Simulation summary

With optB88-vdW, we obtain for SnBiSe₃ (tin bismuth selenide) (No. 148) (ε_biax = -0.8% in the (0001) plane) a calculated E_gap of 0.22 eV. With PBEsol, we obtain for Fe₄Co₃Ni intermetallic (No. 47) a N(E) within ~0.2 eV of EF of 1.002 states/eV per atom, a spin polarisation in the vicinity of the Fermi level of -70.99 %, a largest on-site spin moment of 2.698 μB, a magnetocrystalline anisotropy energy E_MCA (positive favors an easy axis) of -0.006 meV atom⁻¹, a magnetocrystalline anisotropy energy density (positive for an easy axis) of -0.091 MJ/m³ and an orbital moment of the most magnetic element of 0.054 μB. Calculations on Fe₂CoGe (iron cobalt germanide) (No. 123) with HSE06 (remark: doubtful) yield a lowest optical-branch frequency at the BZ center (negative for an imaginary mode) of 172.9 1/cm. Calculations on YSnGe (P63/mmc) with OFR2 (remark: doubtful) yield a N(E) within ~0.2 eV of EF of 0.516 states/eV per atom. Calculations on NiVO₄ (nickel vanadium oxide) (No. 12) with HSE06 (remark: doubtful: it includes the strain energy of another functional's geometry) yield an E_form of -1.77 eV/atom. Calculations on Mg₃Y₃Au₂Cu intermetallic (No. 189) (biaxially strained by +2.4% in the (112̄0) plane, cell otherwise fixed) with r2SCAN (remark: doubtful) yield a strain energy of 12.03 meV atom⁻¹. Calculations on MgCdCl2 (P63/mmc) with PET-OMat-S (machine-learned potential) (remark: doubtful: it includes the strain energy of another functional's geometry) yield an E_form of -1.40 eV/atom. Calculations on La₂Pt₃In₃ intermetallic (No. 38) with r2SCAN yield an E_form of -0.81 eV/atom. Calculations on KGdSSe (No. 160) with HSE06 yield a magnetization M of 1.75 μB per atom. Calculations on Ba₃CaS₄ (barium calcium sulfide) (No. 51) with DD-RSH-CAM yield a calculated E_gap of 3.74 eV. As measured, unstrained RbZn4As3 (P4/mmm) has a = 4.171, c = 10.355 Å (200 K, diffraction). Calculations on RbZn₄As₃ (rubidium zinc arsenide) (No. 123) (ε_biax = -0.5% in the (001) plane) with PBEsol yield a lattice parameter along the a axis of 4.114 Å, a lattice constant c of 10.26 Å, a ρ_calc of 5.470 g/cm³, a mean NN distance of 2.641 Å, a shortest As–neighbor distance in the first coordination shell of 2.485 Å and a d_max from As to its first coordination shell of 2.620 Å. Calculations on CdZn5S6 (R3) (+1.5% uniaxial strain along [11-20]) with HSE06 yield a lattice parameter along the a axis of 6.728 Å, a lattice constant c of 19.02 Å, a ρ_calc of 4.178 g/cm³, a mean NN distance of 2.366 Å, a shortest S–neighbor distance in the first coordination shell of 2.338 Å and a d_max from S to its first coordination shell of 2.523 Å. Calculations on HfZrMoTiO₈ (No. 16) (uniaxially strained by +0.8% along [010]) with r2SCAN yield a calculated E_gap of 0.65 eV. With TASK, we obtain for ilmenite-type ZnSnO3 (R-3) (-3% uniaxial strain along [0001]) (remark: doubtful) a reciprocal of the direction-averaged inverse hole effective mass of 3.382 m_0. With BLYP, we obtain for CaTaNO₂ (No. 74) a reciprocal of the direction-averaged inverse hole effective mass of 0.281 m_0. Calculations on Zr₂NiGeSi (No. 12) with PBEsol yield a N(E) within ~0.2 eV of EF of 0.586 states/eV per atom, a polycrystalline shear modulus in the Voigt-Reuss-Hill approximation of 78.28 GPa, an E_VRH of 202.1 GPa, a Poisson's ratio (Hill) of 0.290, a longitudinal acoustic velocity (polycrystalline average) of 6.125 km/s and a transverse sound velocity vt of the polycrystalline aggregate of 3.328 km/s. With r2SCAN, we obtain for Hf₂S₂SeTe (No. 8) (50% unlike-species pairs, Cm ordering) (remark: doubtful: it includes the strain energy of another functional's geometry) an E_rel (reference: Pm ordering, 60% unlike pairs) of -9.630 meV atom⁻¹. Calculations on Fe2Co5Ni (I4/mmm) with HSE06 (remark: doubtful: the cells may be in different spin or electronic states, so their differences needn't come from the stated change) yield a N(E) within ~0.2 eV of EF of 0.301 states/eV per atom, a spin polarisation in the vicinity of the Fermi level of -32.59 % and a largest on-site spin moment of 3.248 μB. Calculations on Ag₂Sb₂MnSe₆ (No. 12) with MACE-MPA-0 (machine-learned potential) yield a polycrystalline shear modulus in the Voigt-Reuss-Hill approximation of 12.92 GPa, an E_VRH of 34.99 GPa, a Poisson's ratio (Hill) of 0.354, a longitudinal acoustic velocity (polycrystalline average) of 3.068 km/s, a transverse sound velocity vt of the polycrystalline aggregate of 1.459 km/s and a ΘD (elastic) of 168.1 K. Calculations on Hf4WN4 (I4/m) with MACE-MPA-0 (machine-learned potential) yield a compression modulus of 246 GPa. When GaSb (F-43m) is measured, the highest zone-centre phonon is 226 cm⁻¹ (by Raman scattering, on a bulk sample). With LDA, we obtain for gallium antimonide (ε_biax = -1.6% in the (001) plane) (remark: without LO-TO splitting) a highest optical phonon frequency at Γ of 238 1/cm. Calculations on niobium arsenide (No. 109) with HSE06 yield an E_form of -0.87 eV/atom. Calculations on InGaBi2 (C2/m) (+2.4% biaxial strain in the (001) plane) with PBEsol yield a calculated E_gap of 0.00 eV. Calculations on Ta₆FeC₃S₆ (No. 12) with PBEsol yield an E_form of -0.95 eV/atom.